DFT results

C6H18Cr2N12 (space group R-3), +0.8% uniaxial strain along [1-100] | HSE06 (remark: doubtful) | hole effective mass (harmonic mean over directions) 6.312 m₀
monoclinic Na2ScSbSe4 (space group P2/m, No. 10) | PET-OMat-S (machine-learned potential) | bulk elastic modulus 39 GPa
hexagonal Gd2O3, +1.6% isotropic strain within the (11-20) plane | PBEsol | a-axis length 3.736 Å | cell parameter along the c axis 5.927 Å | density 8.536 g/cm3 | mean nearest-neighbour distance 2.300 Å | shortest bond length from Gd to its first coordination sphere 2.232 Å | distance from gadolinium to the furthest atom in its first coordination sphere 2.647 Å; vs experiment: unstrained Gd2O3 (phase not stated): density = 7.41 g/cm³ (theoretical (fully dense))
tetragonal Ti4CrCN4 (space group I4mm, No. 107) | SevenNet-l3i5 (machine-learned potential) | bulk elastic modulus 264 GPa
tetragonal intermetallic TaMo8 (space group I4/mmm, No. 139), +1% isotropic strain within the (100) plane | SevenNet-0 (machine-learned potential) | E_strained − E_unstrained 2.166 meV atom⁻¹ | average in-plane stress (tensile positive) 2.159 GPa
gamma-ZrH (space group P42/mmc, No. 131), +1.6% isotropic strain within the (001) plane | PET-MAD-S 1.6 (machine-learned potential) | E_strained − E_unstrained 2.669 meV atom⁻¹ | average in-plane stress (tensile positive) 1.968 GPa
Mo3Si2 (space group P4/mbm) | PBEsol | calculated band gap 0.0 eV
BaVS3 (space group Pm-3m), at 4 GPa | rev-vdW-DF2 (remark: doubtful) | largest single-site spin moment (m_max) 0.241 Bohr magnetons
hexagonal intermetallic ScTiNi (space group P-62m, No. 189) | HSE06 | calculated band gap 0.0 eV
CuZnGa2 (space group Cmcm), -2% biaxial strain in the (010) plane | HSE12+SOC | calculated band gap 0.0 eV
orthorhombic barium copper titanium sulfide (BaCu2TiS4) (space group I222, No. 23), under 1.5 GPa | evGW@r²SCAN | calculated band gap 2.1 eV
Ga2Te2ClBr (space group Cm) | vdW-DF-cx (remark: doubtful: it includes the strain energy of another functional's geometry) | E_f -0.7 eV/atom
FeAgO4 (space group I-4), +1.6% biaxial strain in the (100) plane, other dimensions held | r2SCAN | mean nearest-neighbour distance 1.716 Å | shortest bond length from Fe to its first coordination sphere 1.640 Å | distance from iron to the furthest atom in its first coordination sphere 1.641 Å
trigonal sodium lithium actinium phosphide (NaLi2AcP2) (space group P-3m1, No. 164) | mBEEF | E_f -1.1 eV/atom
monoclinic yttrium scandium gallium selenide (Y3ScGa2Se6) (space group Cm, No. 8), +0.8% isotropic strain within the (100) plane | PET-OMAD-S (machine-learned potential) | mean atomic volume 23 A^3/atom
Sb2S3 (space group R-3c) | r²SCAN+rVV10 (remark: doubtful: it includes the strain energy of another functional's geometry) | E_f -0.3 eV/atom; vs experiment: Sb2S3 (antimonite, Pnma): formation enthalpy = -34.656 kcal/mol (298 K)
orthorhombic intermetallic FeCo4Ga3 (space group Pmmm, No. 47) | MS-B86bl (remark: doubtful) | net magnetization 0.7 μB/atom
monoclinic intermetallic Sr2Ni4Mg3Zn3 (space group P2/m, No. 10) | LAK (remark: doubtful: it includes the strain energy of another functional's geometry) | relative energy E_rel (reference: Cmmm ordering) -13.79 meV atom⁻¹
tetragonal intermetallic Pd2CuIn (space group P4/mmm, No. 123), +1% isotropic strain within the (110) plane | r²SCAN+SOC (remark: doubtful) | ⟨vF⟩ 6.067 10⁵ m/s
trigonal hafnium titanium selenide (HfTi4Se10) (space group P-3m1, No. 164) | rev-vdW-DF2 | DOS near EF (about ±0.4 eV) 0.358 states/eV per atom
tetragonal yttrium gallium antimonide (YGa2Sb) (space group P4/mmm, No. 123) | SevenNet-l3i5 (machine-learned potential) (remark: without LO-TO splitting) | ω_max(Γ) 122 1/cm
monoclinic Ga8Te5Se3 (space group Pm, No. 6), Pm configuration, 36% heteroatomic pairs | r²SCAN+D3(BJ) | hole effective mass (harmonic mean over directions) 0.278 m₀
monoclinic C8H4N2S2 (space group P21/c, No. 14) | PBEsol+D3(BJ) | hole effective mass (harmonic mean over directions) 2.589 m₀
trigonal intermetallic Co3AgAl4 (space group P3m1, No. 156) | v2-sregTM | DOS near EF (about ±0.2 eV) 0.615 states/eV per atom | spin polarisation near the Fermi level -38.54 % | largest single-site spin moment (m_max) 1.638 Bohr magnetons
C2H12Ga2N2 (space group P21/c) | PBEsol+D3(BJ) (remark: doubtful: it includes the strain energy of another functional's geometry) | E_f -0.2 eV/atom
cubic strontium uranium nickel oxide (Sr2UNiO6) (space group Fm-3m, No. 225) | LDA+U | mean atomic volume 13 A^3/atom
tetragonal praseodymium titanium germanide (PrTiGe) (space group P4/nmm, No. 129) | r2SCAN (remark: doubtful) | net magnetization 1.3 μB/atom
trigonal cobalt platinum germanide (Co6PtGe4) (space group P3m1, No. 156) | HSE06 (remark: doubtful) | E_f -0.1 eV/atom
tetragonal K2MgCl2I2 (space group I4/mmm, No. 139) | LMBJ | hole effective mass (harmonic mean over directions) 1.686 m₀
monoclinic VSnSe3Te (space group C2/m, No. 12), cell parameters taken from VPtSe3Te | SOGGA | DOS near EF (about ±0.4 eV) 0.619 states/eV per atom | spin polarisation near the Fermi level 28.08 % | largest single-site spin moment (m_max) 0.868 Bohr magnetons
guanajuatite (Bi2Se3) | r2SCAN | mean atomic volume 30 A^3/atom; vs experiment: volume = 28.11 Å³/atom (diffraction)
cubic titanium copper boride (Ti2Cu6B) (space group Fm-3m, No. 225) | LDA (remark: doubtful: it includes the strain energy of another functional's geometry) | E_f 0.1 eV/atom